Calculated properties

According to GGA-PBE, V2H (C2/m) (-1.5% biaxial strain in the (001) plane) has a volume of 9.6 Å³ per atom.
According to GGA-PBE, Au2In5 (No. 139) (pressure: 8 GPa) has a lattice constant a of 3.242 Å, a lattice constant c of 28.30 Å, a density of 10.81 g/cm³ and a mean distance to the nearest neighbour of 3.015 Å.
According to r²SCAN+rVV10, WMoS4 (P-6m2) has a shear modulus (Hill average) of 41.39 GPa, a Young's modulus (Hill average) of 100.6 GPa, an elastic constant C11 of 244.2 GPa, an elastic constant C12 of 60.21 GPa and an elastic constant C13 of 10.14 GPa.
According to PET-OMAD-S (machine-learned potential), TiTaNb2 (No. 47) has a lowest optical phonon at the zone centre (negative if imaginary) of 86.78 cm⁻¹.
At the GGA-PBE level, Fe3Ag3Ga2 (Pmmm) (+3.38% shear strain between [010] and [001]) shows a mean distance to the nearest neighbour of 2.647 Å, a shortest distance from Ga to its first shell of neighbours of 2.578 Å and a longest distance from Ga to its first shell of neighbours of 2.970 Å.
At the TPSS level, fluorite CdF2 (Fm-3m) shows a computed band gap of 3.44 eV. In experiments on it, the band gap is 7.8 eV (an indirect gap, at an unstated temperature).
According to LDA, a two-dimensional crystal of NbSe2 (niobium(IV) selenide) (-0.75% equibiaxial in-plane strain) (remark: without LO-TO splitting) has a highest zone-center phonon frequency of 303 cm⁻¹.
At the PET-OMat-S (machine-learned potential) level, Rb4HCl3 (No. 139) shows a transverse speed of sound in a polycrystal of 1.727 km/s and an elastic Debye temperature of 173.0 K.
According to GGA-PBE, YTaO4 (yttrium orthotantalate) (No. 115) has a hole mass (harmonic mean over directions) of 1.495 m_e.
At the WC level, AuAl2 (Fm-3m) (on the lattice of AuGa2) shows a computed band gap of 0.00 eV. Experiment gives unstrained AuAl2 (Fm-3m) a band gap of 0 eV (a metal, no gap).
According to HSE, Na2NiO2 (No. 11) has a computed smallest direct gap of 3.738 eV.
According to GGA-PBEsol, Ge3P4 (P31c) has a volume of 21.3 Å³ per atom.
At the GGA-PBEsol level, Mg3PAs (Pmm2) (+1% biaxial strain in the (001) plane) (remark: doubtful) shows a mean electronic relative permittivity of 8.146.
At the GGA-PBEsol level, ZnMgFeH6 (No. 216) shows a static dielectric constant of 36.6.
According to GGA-PBEsol, CoNiB (No. 69) has a formation energy of -0.31 eV per atom.
At the GGA-PBE level, NaNbO3 (sodium niobium oxide) (No. 160) (+0.75% (0001) biaxial strain) shows a volume of 12.9 Å³ per atom. Experimentally, unstrained NaNbO3 (Pbcm) has a volume of 11.92 Å³/atom (diffraction).
According to LDA, Sr3CuFe2O6 (No. 123) has a formation energy of -2.18 eV per atom.
At the MACE-MPA-0 (machine-learned potential) level, EuH2 (europium dihydride) (No. 62) shows a volume of 13.5 Å³ per atom. Experimentally, EuH2 (Pnma) has a volume of 14.20 Å³/atom (diffraction).
At the HSEsol level, cubic indium(III) nitride shows a computed smallest direct gap of 0.342 eV. Experiment gives InN (F-43m) a band gap of 0.61 eV (zincblende, direct).
According to GGA-PBEsol, Rb2TeO3 (rubidium tellurite) (No. 12) (+2% (010) biaxial strain) has a volume of 23.8 Å³ per atom. Experiment gives unstrained Rb2TeO3 (C2/m) a volume of 22.73 Å³/atom (diffraction).
According to GGA-PBEsol, Ga3AlN2As2 (P-4m2) has a volume of 15.9 Å³ per atom.
According to PBE+D3(BJ), VBr2 (vanadium dibromide) (No. 164) (remark: not the ground state) has an elastic constant C44 of 7.68 GPa, a largest spin moment on one atom of 2.641 μB and a Poisson's ratio (Hill average) of 0.264.
According to WC, ferroelectric sodium nitrite has a volume of 13.5 Å³ per atom. When it is measured, the volume is 13.92 Å³/atom (diffraction).
According to MACE-MPA-0 (machine-learned potential), Ba2PbSnO6 (No. 123) has a lowest optical phonon at the zone centre (negative if imaginary) of 69.22 cm⁻¹.
According to GGA-PBEsol, HfZrN2 (P-6m2) has a volume of 11.7 Å³ per atom.
At the GGA-PBEsol level, TaAlN (No. 129) (remark: doubtful: it includes the strain energy of another functional's geometry) shows a formation energy of -0.68 eV per atom.
According to PBE+D3(BJ), GaBNAs (No. 187) has a hole mass (harmonic mean over directions) of 0.174 m_e.
According to GGA-PBE, K2SbNbO6 (Fm-3m) has a longitudinal speed of sound in a polycrystal of 7.944 km/s, a transverse speed of sound in a polycrystal of 4.773 km/s and an elastic Debye temperature of 668.7 K.
According to GGA-PBEsol, Ta3Mo2CrN6 (No. 156) has a lattice constant a of 2.849 Å, a lattice constant c of 16.89 Å, a density of 12.18 g/cm³, a mean distance to the nearest neighbour of 2.149 Å, a shortest distance from Ta to its first shell of neighbours of 2.187 Å and a longest distance from Ta to its first shell of neighbours of 2.210 Å.
At the GGA-PBEsol level, ordered Hg0.2Zn0.8S (No. 160) (under +3.6% shear between [0001] and [11-20]) shows a mean distance to the nearest neighbour of 2.336 Å, a shortest distance from S to its first shell of neighbours of 2.305 Å and a longest distance from S to its first shell of neighbours of 2.504 Å.
At the GGA-PBEsol level, NbW (No. 221) shows a density of states within about 0.2 eV of the Fermi level of 0.578 states/eV per atom, a mean Fermi velocity of 8.311 10⁵ m/s, a shear modulus (Hill average) of 87.68 GPa, a Young's modulus (Hill average) of 235.5 GPa and an energy relative to the Cmmm structure of 8.50 meV/atom.
According to rVV10, Al2NP (P-6m2) (remark: without LO-TO splitting) has a highest zone-center phonon frequency of 711 cm⁻¹.